Calculated properties

ordered WTaSi$_{3.5}$Ge$_{0.5}$ in I4mm; HSEsol; computed band gap: 0.0 eV
Ca$_4$TeSF$_4$ in C2/m; HISS; computed minimum direct band gap: 3.439 eV
PtSeSO$_8$ in Cm; PET-OMat-S+D3(BJ) (machine-learned potential); softest optical mode frequency at q = 0 (negative if unstable): 84.92 1/cm
TlGeSbCl$_6$ in P312; HSE06; computed band gap: 3.4 eV
LaSc$_2$Mg$_3$ in P4/mmm; r2SCAN+SOC; density of states within about 0.2 eV of the Fermi energy: 1.032 states/eV per atom
MgYAlPb$_2$ in P3m1; N12; computed band gap: 0.0 eV
V$_3$PtN in Pm$\bar{3}$m; PBEsol; mean atomic volume: 12 Å3/atom
RbAuSe$_2$O$_8$ in P$\bar{1}$; MACE-MPA-0+D3(BJ) (machine-learned potential); mean atomic volume: 17 Å3/atom [observed: RbAuSe2O8 (C2/m): volume = 15.55 Å³/atom (diffraction)]
W$_2$MoNi in P4/mmm; revTPSS; ΔH$_f$: 0.2 eV/atom
TaWV2S8 in P3m1; rVV10; total magnetic moment per atom: 0.2 μ_B/atom
RuCuAl6 in Cmmm; PBEsol; density of states within about 0.2 eV of the Fermi energy: 0.391 states/eV per atom
Ca3BAsO3 in P63/mmc; PET-OMAD-S+D3(BJ) (machine-learned potential) (remark: without LO-TO splitting); highest Γ-point phonon frequency: 1301 1/cm
TaZrCrRu in P4mm; PBEsol; bulk modulus B$_0$: 208 GPa
ordered TaZr$_{0.75}$Ti$_{0.25}$Si in C2/m; HSE06; mean atomic volume: 17 Å3/atom
ZrIrCoAl in F-43m, +2.4% biaxial strain in the (001) plane, other dimensions held; HSE06; total magnetic moment per atom: 0.2 μ_B/atom
ordered SrRu$_2$Si$_{1.5}$Ge$_{0.5}$ in Amm2; r2SCAN; mean atomic volume: 19 Å3/atom
ordered KRbS$_{0.5}$Se$_{0.5}$ in P4mm; B1WC; computed band gap: 2.7 eV
RbMoSeO6 in P312, +1% uniaxial strain along [11-20]; HSE06; computed band gap: 0.0 eV
zinc-blende cobalt mononitride; LDA; ΔH$_f$: -0.2 eV/atom
MgYFe$_4$ in F$\bar{4}$3m; HSE12s (remark: doubtful); softest optical mode frequency at q = 0 (negative if unstable): -271.6 1/cm
HfTaWMo in Cmm2; r2SCAN; λ$_{ep}$: 0.731; electronic MFP λ$_e$ (T = 300 K): 4.664 nm
TiTa$_2$Ru$_3$ in P4/mmm; r2SCAN+SOC; computed band gap: 0.0 eV
ordered Hg$_{0.125}$Zn$_{0.875}$S$_{0.75}$Te$_{0.25}$ in P3m1; Stillinger-Weber (force field); softest optical mode frequency at q = 0 (negative if unstable): 26.79 1/cm
ordered InP$_{0.5}$Sb$_{0.5}$ in R3m, at 6 GPa; MACE-MPA-0 (machine-learned potential); mean atomic volume: 28 Å3/atom